Calculated properties

* B1 praseodymium arsenide, structure relaxed with r2SCAN+rVV10: mBJ (remark: 4f levels left out) calculated band-gap energy 0.00 eV
* Cu3PS4 (Pmn21): B3LYP calculated band-gap energy 2.57 eV
* barium zinc pyrophosphate (P1̄): PBE calculated band-gap energy 4.40 eV
* Pb₄Ga₄GeS₁₂ (P4̄2₁c), at the r²SCAN equilibrium geometry: HSE06 with spin-orbit coupling calculated band-gap energy 2.79 eV [observed: band gap 2.35 eV (optical spectrum)]
* gallium(III) chloride (C2/m): HSE06+D3 calculated band-gap energy 5.66 eV
* barium nickel fluoride (Cmc2₁): HSE06+D3 calculated band-gap energy 6.22 eV
* chalcopyrite CdSnAs2 (I-42d), on the r2SCAN+rVV10 structure: mBJ calculated band-gap energy 0.36 eV [observed: band gap 0.26 eV (chalcopyrite)]
* zinc-blende beryllium sulphide, at the r²SCAN equilibrium geometry: HSE06 with spin-orbit coupling calculated band-gap energy 4.05 eV [observed: band gap 5.5 eV]
* iron trigallide (P4₂/mnm): HSEsol calculated band-gap energy 0.88 eV
* rock-salt CsF (Fm-3m): PBE0 calculated band-gap energy 7.91 eV [observed: band gap 9.8 eV (NaCl structure)]
* KAsSe₂ (Cc): HSE06 calculated band-gap energy 2.42 eV
* Cs₂Hg₆S₇ (P4₂nm): r²SCANh calculated band-gap energy 1.45 eV [observed: band gap 1.65 eV]
* CsErZnTe₃ (Cmcm): B3LYP (remark: 4f levels left out) calculated band-gap energy 2.59 eV [observed: band gap 2.12 eV (orthorhombic, approximate)]
* BaCuSF (P4/nmm), on the r2SCAN structure: an optimally tuned hybrid with spin-orbit coupling calculated band-gap energy 3.24 eV [observed: optical gap 3.2 eV (at about 300 K)]
* bismuthinite (Bi2S3) (Pnma): vdW-DF2 calculated band-gap energy 1.29 eV [observed: band gap 1.3 eV (direct)]
* marcasite-type iron diselenide (Pnnm): HSEsol calculated band-gap energy 1.85 eV [observed: band gap 1.0 eV (orthorhombic)]